{"compound": "SrCaGe", "space_group": "P4/nmm", "method": "hybrid DFT (HSE06)", "calculated largest eigenvalue gap in the neighborhood of the Fermi level [eV]": 0.887, "calculated E_gap (HOMO-LUMO) [eV]": 0.887}
{"compound": "LiCd2InTe4", "space_group": "I-42m", "method": "hybrid DFT (HSE06)", "calculated largest eigenvalue gap in the neighborhood of the Fermi level [eV]": 1.903, "calculated E_gap (HOMO-LUMO) [eV]": 1.903}
{"compound": "Sc2InN3", "space_group": "Pmmm", "system": "neutral In vacancy, 24-atom cell", "method": "hybrid DFT (HSE06)", "remark": "doubtful: the moment doesn't fit the electron count, so bands are partly filled on this k-mesh", "calculated largest eigenvalue gap in the neighborhood of the Fermi level [eV]": 0.718, "calculated E_gap (HOMO-LUMO) [eV]": 0.000, "total spin moment m_s of the cell [μ_B]": 2.5, "largest on-site spin moment [μ_B]": 0.426}
{"compound": "ScAl2B3N6", "space_group": "Cm", "method": "r2SCAN+rVV10", "calculated largest eigenvalue gap in the neighborhood of the Fermi level [eV]": 3.403, "calculated E_gap (HOMO-LUMO) [eV]": 3.403}
{"compound": "Rb2As2SSe3", "space_group": "P1", "system": "neutral Se-on-S antisite, 32-atom cell", "method": "DFT (LDA)", "calculated largest eigenvalue gap in the neighborhood of the Fermi level [eV]": 1.368, "calculated E_gap (HOMO-LUMO) [eV]": 1.368}
{"compound": "Ga2Al2NP3", "space_group": "R3m", "method": "TPSSh", "calculated largest eigenvalue gap in the neighborhood of the Fermi level [eV]": 0.668, "calculated E_gap (HOMO-LUMO) [eV]": 0.668}
{"compound": "brownmillerite Ca2Al2O5", "system": "Ca-site Y, 1 in 8", "method": "DD-RSH-CAM", "calculated largest eigenvalue gap in the neighborhood of the Fermi level [eV]": 4.052, "calculated E_gap (HOMO-LUMO) [eV]": 2.546, "total spin moment m_s of the cell [μ_B]": 1}
{"compound": "ordered Mg0.5Cd0.5Se0.25Te0.75", "space_group": "C2", "method": "DSH", "calculated largest eigenvalue gap in the neighborhood of the Fermi level [eV]": 2.457, "calculated E_gap (HOMO-LUMO) [eV]": 2.457}
{"compound": "SrGeP2O8", "space_group": "C2/c", "method": "hybrid DFT (HSE06)", "calculated largest eigenvalue gap in the neighborhood of the Fermi level [eV]": 6.525, "calculated E_gap (HOMO-LUMO) [eV]": 6.525}
{"compound": "B8 MgTe", "method": "hybrid DFT (HSE06)", "calculated largest eigenvalue gap in the neighborhood of the Fermi level [eV]": 1.493, "calculated E_gap (HOMO-LUMO) [eV]": 1.493, "experimental value": "MgTe (F-43m): band gap = 3.6 eV"}
{"compound": "Ba2HfS4", "space_group": "P21/m", "system": "neutral S vacancy (site 3 of 3), 28-atom cell", "method": "DFT (r2SCAN)", "calculated largest eigenvalue gap in the neighborhood of the Fermi level [eV]": 2.422, "calculated E_gap (HOMO-LUMO) [eV]": 0.719}
{"compound": "GaAl6As7", "space_group": "R3", "method": "DFT (LDA)", "calculated largest eigenvalue gap in the neighborhood of the Fermi level [eV]": 1.368, "calculated E_gap (HOMO-LUMO) [eV]": 1.368}
{"compound": "SrPdF6", "space_group": "R-3m", "method": "hybrid DFT (HSE06)", "calculated largest eigenvalue gap in the neighborhood of the Fermi level [eV]": 4.404, "calculated E_gap (HOMO-LUMO) [eV]": 4.404}
{"compound": "ordered GeS0.125Se0.625Te0.25", "space_group": "Pm", "system": "Te-site Bi (site 2 of 2), 1 in 4", "method": "r2SCAN+rVV10", "calculated largest eigenvalue gap in the neighborhood of the Fermi level [eV]": 0.589, "calculated E_gap (HOMO-LUMO) [eV]": 0.000}
{"compound": "MgB4", "space_group": "Pnma", "method": "hybrid DFT (HSE06)", "calculated largest eigenvalue gap in the neighborhood of the Fermi level [eV]": 0.692, "calculated E_gap (HOMO-LUMO) [eV]": 0.692}
{"compound": "In2SnS", "space_group": "I-42d", "system": "Sn-site Ge, 1 in 8", "method": "HISS", "calculated largest eigenvalue gap in the neighborhood of the Fermi level [eV]": 0.490, "calculated E_gap (HOMO-LUMO) [eV]": 0.490}
{"compound": "ZrTi2SnS8", "space_group": "P3m1", "system": "neutral Ti vacancy (site 2 of 2), 36-atom cell", "method": "HSE06+D3(BJ)", "calculated largest eigenvalue gap in the neighborhood of the Fermi level [eV]": 1.184, "calculated E_gap (HOMO-LUMO) [eV]": 1.184}
{"compound": "Mg2ZnO3", "space_group": "Cmmm", "system": "neutral O vacancy (site 2 of 4), 48-atom cell", "method": "DD-RSH-CAM", "calculated largest eigenvalue gap in the neighborhood of the Fermi level [eV]": 4.404, "calculated E_gap (HOMO-LUMO) [eV]": 4.404}
{"compound": "K2SrTa2O7", "space_group": "I4/mmm", "system": "neutral O vacancy (site 3 of 3), 24-atom cell", "method": "hybrid DFT (HSE06)", "calculated largest eigenvalue gap in the neighborhood of the Fermi level [eV]": 2.723, "calculated E_gap (HOMO-LUMO) [eV]": 0.062, "total spin moment m_s of the cell [μ_B]": 0.000, "largest on-site spin moment [μ_B]": 0.001, "experimental value": "undoped K2SrTa2O7 (I4/mmm): band gap = 3.8 eV (powder, diffuse reflectance)"}
{"compound": "TiVO3", "space_group": "R3c", "system": "neutral Ti vacancy, 40-atom cell", "method": "hybrid DFT (HSE06)", "calculated largest eigenvalue gap in the neighborhood of the Fermi level [eV]": 0.921, "calculated E_gap (HOMO-LUMO) [eV]": 0.921, "total spin moment m_s of the cell [μ_B]": 2, "largest on-site spin moment [μ_B]": 2.319}
{"compound": "Zn6S2Se3Te", "space_group": "Cm", "system": "neutral Zn vacancy (site 6 of 6), 36-atom cell", "method": "DFT (PBEsol)", "calculated largest eigenvalue gap in the neighborhood of the Fermi level [eV]": 1.362, "calculated E_gap (HOMO-LUMO) [eV]": 0.000}
{"compound": "YCuPbS3", "space_group": "Pnma", "method": "DFT (PBEsol)", "calculated largest eigenvalue gap in the neighborhood of the Fermi level [eV]": 1.508, "calculated E_gap (HOMO-LUMO) [eV]": 1.508}
{"compound": "YAuOSe", "space_group": "Cmme", "system": "O-site S, 1 in 8", "method": "hybrid DFT (HSE06)", "calculated largest eigenvalue gap in the neighborhood of the Fermi level [eV]": 1.361, "calculated E_gap (HOMO-LUMO) [eV]": 1.361}
{"compound": "MgZrTa2O8", "space_group": "P2", "system": "O-site F (site 2 of 4), 1 in 16", "method": "DD-PBE0", "calculated largest eigenvalue gap in the neighborhood of the Fermi level [eV]": 4.020, "calculated E_gap (HOMO-LUMO) [eV]": 1.822, "total spin moment m_s of the cell [μ_B]": 1, "largest on-site spin moment [μ_B]": 0.523}
{"compound": "lithium niobate-type ZnGeO3", "method": "B3LYP", "calculated largest eigenvalue gap in the neighborhood of the Fermi level [eV]": 3.590, "calculated E_gap (HOMO-LUMO) [eV]": 3.590}
{"compound": "AgCu2PS4", "space_group": "Pmn21", "system": "Cd substituting for Ag, 1 in 4", "method": "vdW-DF3-opt1", "calculated largest eigenvalue gap in the neighborhood of the Fermi level [eV]": 0.384, "calculated E_gap (HOMO-LUMO) [eV]": 0.000}
{"compound": "Ba3Sn2O7", "space_group": "Cmmm", "system": "O-site S (site 4 of 4), 1 in 14", "method": "r2SCAN0", "calculated largest eigenvalue gap in the neighborhood of the Fermi level [eV]": 3.943, "calculated E_gap (HOMO-LUMO) [eV]": 3.943}
{"compound": "palmierite-type Sr3V2O8", "system": "vanadium-site Bi, 1 in 4", "method": "hybrid DFT (HSE06)", "calculated largest eigenvalue gap in the neighborhood of the Fermi level [eV]": 3.722, "calculated E_gap (HOMO-LUMO) [eV]": 3.722, "experimental value": "undoped Sr3V2O8 (R-3m): band gap = 3.45 eV (powder, 295 K, UV-visible diffuse reflectance)"}
{"compound": "Sn3Ge3Si4", "space_group": "Cm", "system": "neutral Ge interstitial, 30-atom cell", "method": "B3PW91", "calculated largest eigenvalue gap in the neighborhood of the Fermi level [eV]": 0.647, "calculated E_gap (HOMO-LUMO) [eV]": 0.647}
{"compound": "GaBP2", "space_group": "P-4m2", "method": "hybrid DFT (HSE06)", "calculated largest eigenvalue gap in the neighborhood of the Fermi level [eV]": 1.189, "calculated E_gap (HOMO-LUMO) [eV]": 1.189}
{"compound": "β-Li3TaO4", "system": "Ta-site Nb, 1 in 4", "method": "EV93", "calculated largest eigenvalue gap in the neighborhood of the Fermi level [eV]": 4.455, "calculated E_gap (HOMO-LUMO) [eV]": 4.455, "experimental value": "undoped Li3TaO4 (C2/c): smallest direct gap = 4.85 eV (diffuse reflectance)"}
{"compound": "In4Ga3As7", "space_group": "Cm", "method": "r2SCANh", "calculated largest eigenvalue gap in the neighborhood of the Fermi level [eV]": 0.749, "calculated E_gap (HOMO-LUMO) [eV]": 0.749}